Simulation summary

We ran r²SCAN on Al3Ga2ZnTa6 [#5] and found that its V/N is 16 Å³ per atom.
When NiAgV6 [#200] is calculated with WC, the DOS within ~0.2 eV of E_F is 1.563 states/eV per atom.
We ran WC on nickelous oxide [#131] and found that its V/N is 10 Å³ per atom. Measurements on NiO (Fm-3m) find a volume of 9.08 Å³/atom (diffraction).
When ordered Sn0.9Si0.1 [#82] is calculated with HSE03, the DOS within ~0.4 eV of E_F is 0.034 states/eV per atom.
When CuPdIn [C2/m] is calculated with MACE-MPA-0 (machine-learned potential), the enthalpy of formation is -0.3 eV atom⁻¹.
We ran MS2 on KLiNb2O6 [R3] and found that its conduction-band effective mass is 0.97 mₑ.
We ran MACE-MPA-0 (machine-learned potential) on Zn4AgZr [#216] and found that its enthalpy of formation is -0.1 eV atom⁻¹.
When Sn3S4Se2 [#8] is calculated with r²SCAN+D3(BJ), the lattice parameter a is 19.28 angstrom, the unit cell dimension b is 3.717 angstrom, the c-axis length is 6.059 angstrom, the theoretical density is 4.911 g/cm3, the ⟨d_NN⟩ is 2.599 angstrom and the β (conventional cell) is 90.05 deg.
We ran GGA-PBEsol on beryllium telluride [#136] (at 2 GPa) and found that its V/N is 22 Å³ per atom.
When antiperovskite Mg3NSb (at 5 GPa) is calculated with DFT-LDA, the calculated direct band gap is 0.927 eV. As measured, Mg3NSb (Pm-3m) has a smallest direct gap of 1.3 eV (film, 295 K, optical absorption onset).
When Nb4Si3GeSe4 [I-42m] is calculated with DFT-LDA, the DOS within ~0.4 eV of E_F is 0.462 states/eV per atom.
When Co3ScB2 [#191] (+3% uniaxial strain along [11-20], other dimensions held) is calculated with HSE, the DOS within ~0.2 eV of E_F is 0.239 states/eV per atom, the strain energy per atom is 10.89 meV per atom and the applied uniaxial stress (σ > 0 for tension) is 11.65 GPa.
When ordered In0.375Ga0.625P [#156] is calculated with r²SCAN, the V/N is 22 Å³ per atom.
We ran MACE-MPA-0 (machine-learned potential) on potassium nitrite [#8] and found that its V/N is 20 Å³ per atom. As measured, KNO2 (Cm) has a volume of 18.41 Å³/atom (diffraction).
We ran HSE on SnCrMn2 [#216] (remark: without LO-TO splitting) and found that its highest Γ-point phonon frequency is 196 cm^-1.
When SnPt2Mg4Ge [#187] is calculated with HSE12, the DOS within ~0.2 eV of E_F is 0.139 states/eV per atom.
When Mo3Ti3Ge2Si [#189] (+2% uniaxial strain along [0001], other dimensions held) is calculated with GGA-PBEsol, the DOS within ~0.2 eV of E_F is 0.894 states/eV per atom, the strain energy per atom is 5.088 meV per atom and the applied uniaxial stress (σ > 0 for tension) is 5.165 GPa.
When GaAl2InAs2Sb2 [#6] (+1.5% biaxial strain in the (010) plane) is calculated with HISS+SOC, the calculated direct band gap is 0.825 eV, the strain energy per atom is 5.163 meV per atom and the mean in-plane stress σ_∥ (positive = tensile) is 2.028 GPa.
When ZnLa2BaTe5 [#140] is calculated with r²SCAN+D4, the conduction-band effective mass is 0.41 mₑ.
When RhAgZnH6 [#216] is calculated with RPA@r²SCAN, the enthalpy of formation is 0.2 eV atom⁻¹.
We ran MS2 on antiperovskite Sr3NSb [#221] (-3% biaxial strain in the (001) plane) and found that its calculated electronic band gap is 0.2 eV. Experimentally, Sr3NSb (Pm-3m) has an optical gap of 1.15 eV (at an unstated temperature, by diffuse reflectance, on a powder).
When SnRhMnTi [#216] is calculated with SCAN, the V/N is 15 Å³ per atom.
When WRh2Al3 [P4/mmm] is calculated with PET-MAD-S 1.6 (machine-learned potential), the enthalpy of formation is -0.7 eV atom⁻¹.
When TaHf3CN3 [#221] is calculated with r²SCAN, the theoretical density is 13.87 g/cm3, the ⟨d_NN⟩ is 2.259 angstrom, the lattice parameter a is 4.519 angstrom and the mean Ta-site bond distance (CN = 6) is 2.259 angstrom.